Computed values

* orthorhombic dinickel silicide in Pnma, orthorhombic, biaxial ε_∥ = -3%, (001) plane: DFT-PBEsol lattice constant a 4.767 Å, lattice constant b 3.589 Å, lattice constant c 7.237 Å, density 7.802 g/cm³, mean distance to the nearest neighbour 2.274 Å, shortest distance from Si to its first shell of neighbours 2.272 Å; vs expt.: Ni2Si (Pnma): a = 4.99, b = 3.72, c = 7.06 Å (diffraction, on the paper's own axes); unstrained Ni2Si (orthorhombic, Pnma): density 7.4 g/cm³ (298 K)
* hexagonal Ti3B2Si in P63/mmc, hexagonal, biaxial ε_∥ = +0.8%, (0001) plane: DFT-PBE lattice constant a 3.173 Å, lattice constant c 18.28 Å, density 4.028 g/cm³, mean distance to the nearest neighbour 2.304 Å, shortest distance from Si to its first shell of neighbours 2.702 Å, longest distance from Si to its first shell of neighbours 2.702 Å